Computed values

Crystal  Symmetry  Case  Functional  Computed band gap [eV]  measured
rhombohedral NaLiNb2O6  #146  +1.5% biaxial strain parallel to (11-20), zero out-of-plane strain  GGA-PBEsol  3.08  -
trigonal Ga2InN3  #164  -  GW (G0W0@PBEsol)  1.23  -
orthorhombic MoZrS4  #65  under 1 GPa pressure  GGA-PBEsol  0.00  -
trigonal BaSnCO  #156  -  DFT-LDA  0.20  -
3C-SiC  -  -  r2SCAN meta-GGA  1.75  band gap 2.3 eV (β (cubic, 3C))
HfPtSe2Te2  -  two-dimensional structure, -0.75% in-plane biaxial strain  DFT-LDA  0.00  -
cubic KCdF3  #221  -  GGA-PBEsol  2.89  -
cubic IrSn2  #225  -  optB88-vdW  0.00  band gap 0 eV (a metal, no gap)
tetragonal Cu2ZnSnS4  #82  +3% (001) biaxial strain  B3LYP  1.38  -
rutile ZnF2  -  -  r2SCAN meta-GGA  4.28  band gap 7.0 eV
orthorhombic ZnGeN2  #33  same cell size and shape as ZnSiN2  PBE0@PBE  4.36  unstrained ZnGeN2 (Pna21): band gap 3.2 eV
cubic SrTiO3  Pm-3m  +0.8% biaxial strain in the (110) plane  PBE0  4.03  unstrained SrTiO3 (Pm-3m): band gap 3.1 eV (powder, diffuse reflectance)
monoclinic ScInGaN3  #8  -  PBE0  3.23  -
trigonal Ga3Al3P5As  #156  +1% biaxial strain parallel to (0001), zero out-of-plane strain  HSE06@PBE  2.02  -
trigonal Ca2NF  #164  -  GW (G0W0@PBE)  2.43  -
monoclinic ZnGeO3  #15  +1.2% [001] uniaxial strain  GGA-PBE  2.12  -